Simulation summary

stannite-type Cu$_2$ZnGeTe$_4$ was studied in r²SCAN, where its E$_f$ equals -0.23 eV atom⁻¹.
Within r²SCAN, Li$_4$NiFe$_3$O$_8$ (No. 8) is found to have a computed E$_g$ of 1.18 eV.
ReGa$_2$Sn (No. 136) was studied in GGA-PBE, where its D$_{calc}$ equals 9.06 g/cc, its signed distance to the hull of all other phases (positive above) equals 91 meV per atom and its cohesion energy equals 4.04 eV atom⁻¹.
Within r²SCAN, BaIn2Po4 (I422) is found to have a total magnetic moment per atom of 0.00 Bohr magnetons per atom.
CdVI$_4$ (No. 8) was studied in GGA-PBEsol (remark: the magnetic order is undecided), where its total magnetic moment per atom equals 0.50 Bohr magnetons per atom.
Within r²SCAN, KPd2As2 (I4/mmm) is found to have an elastic shear modulus of 18 GPa and a modulus of elasticity of 45 GPa.
Within GGA-PBE, Nd3Re2B10 (P2/m) is found to have an elastic shear modulus of 149 GPa and a modulus of elasticity of 355 GPa.
Rb$_2$SiO$_3$ (No. 63) was studied in HSE, where its E$_f$ equals -2.32 eV atom⁻¹. In the lab, Rb2SiO3 (phase not stated) shows a formation enthalpy of -366.38 kcal/mol (298 K).
SrCuVS$_3$ (No. 63) was studied in HSE, where its computed E$_g$ equals 1.01 eV.
Within r²SCAN, RbIrF5 (P4/mmm) is found to have a largest local moment of 0.49 Bohr magnetons, a μ_0M_s of 0.00 T and an energy of the lowest non-ferromagnetic order relative to the ferromagnetic state of -3 meV per magnetic atom.
antiperovskite Mn$_3$NiN was studied in r²SCAN+rVV10, where its E$_f$ equals -0.39 eV atom⁻¹.
Within r²SCAN+D4, C3NI (P21/m) is found to have a D$_{calc}$ of 2.76 g/cc and a signed distance to the hull of all other phases (positive above) of 857 meV per atom.
Cu$_2$NiO$_4$ (No. 160) was studied in r²SCAN, where its E$_f$ equals -0.79 eV atom⁻¹.
RuB (No. 194) was studied in r²SCAN, where its volume per atom equals 10.1 Å³ per atom.
Within r²SCAN+U, MnF$_3$ (No. 15) is found to have a spin polarisation of the current along its most favourable direction of 0.0 %, a maximal altermagnetic spin-splitting energy of 0.00 eV, an average AM spin splitting of 0.000 eV and an energy by which the lowest altermagnetic ordering is favored over its best non-AM competitor of -57.7 meV per magnetic atom.
RbF (No. 109) was studied in HSE, where its computed minimum direct energy gap equals 7.71 eV. In experiments on RbF (Fm-3m), the band gap is 10.3 eV.
Within a learned potential, Sc$_2$Ti$_2$B$_5$C (No. 164) (pair: Sc Ti) is found to have an energy change ΔE for the most favourable interchange of two atoms with a machine-learned force field of 0.09 eV and a ML-potential energy of the most stable other small-cell ordering relative to this one of 1 meV per atom.
CsAg2F5 (Cmmm) was studied in r²SCAN, where its E$_f$ equals -1.78 eV atom⁻¹.
Mn2BrCl3 (P-3m1) was studied in GGA-PBE, where its D$_{calc}$ equals 3.55 g/cc, its signed distance to the hull of all other phases (positive above) equals 49 meV per atom and its cohesion energy equals 3.23 eV atom⁻¹.
K$_2$Mo$_2$O$_5$(C$_2$O$_4$)$_2$·2H$_2$O (No. 14) was studied in r²SCAN+U+rVV10, where its computed minimum direct energy gap equals 3.11 eV.
Bi$_2$AlS$_2$Cl$_5$ (No. 2) was studied in r²SCAN+D4, where its total magnetic moment per atom equals 0.00 Bohr magnetons per atom.
Within GGA-PBE, Sc$_4$Ir$_5$In (No. 166) is found to have a volume per atom of 16.8 Å³ per atom.
Within GGA-PBE, monoclinic K2TeI6 (P21/c) is found to have a D$_{calc}$ of 3.91 g/cc, a signed distance to the hull of all other phases (positive above) of -25 meV per atom and a cohesion energy of 2.10 eV atom⁻¹.
ZnGaAlTe$_4$ (No. 82) was studied in r²SCAN+rVV10, where its E$_f$ equals -0.49 eV atom⁻¹.
Cs$_2$KMnF$_6$ (No. 139) was studied in GGA-PBE, where its largest local moment equals 3.20 Bohr magnetons, its μ_0M_s equals 0.24 T and its energy of the lowest non-ferromagnetic order relative to the ferromagnetic state equals 0.0 meV per magnetic atom.
Within r²SCAN, NbCrB$_4$ (No. 191) (no spin) is found to have a B$_0$ of 300 GPa.
Within r²SCAN+U+rVV10, CsCrF$_4$ (No. 189) is found to have a D$_{calc}$ of 4.31 g/cc and a signed distance to the hull of all other phases (positive above) of -26 meV per atom.
LiMg(CN2)(N3) (P2/m) was studied in r²SCAN+rVV10, where its computed minimum direct energy gap equals 3.85 eV.
SnCl2 (P31m) was studied in optB86b-vdW, where its E$_f$ equals -1.20 eV atom⁻¹. Measurements on SnCl2 (Pnma) find a formation enthalpy of -325.1 kJ/mol (298 K, tabulated standard enthalpy of formation).
MnCl$_2$ (No. 10) was studied in r²SCAN+U, where its total magnetic moment per atom equals 1.11 Bohr magnetons per atom.
RbFeMo$_2$O$_8$ (No. 164) was studied in HSE, where its E$_f$ equals -1.99 eV atom⁻¹.
Within r²SCAN+rVV10, NH4FeF4 (I-4c2) is found to have an E$_f$ of -1.66 eV atom⁻¹.